{"compound": "AgCuHgI₄", "space_group": "P222", "method": "PBEsol", "volume [Å³ per atom]": 32.9}
{"compound": "ZnCdO2", "space_group": "P4/mmm", "method": "MACE-MPA-0 (machine-learned potential)", "lowest optical phonon at the zone centre (negative if imaginary) [cm⁻¹]": -99.32}
{"compound": "Ba₃ZrTi₂O₉", "space_group": "Pmm2", "system": "[001] axis strained uniaxially by +2%", "method": "HSE06", "theoretical smallest direct gap [eV]": 4.127}
{"compound": "zinc-blende InP", "space_group": "F-43m", "expt.": "bulk modulus 71 GPa (from measured elastic constants)", "method": "PBE", "bulk modulus [GPa]": 59}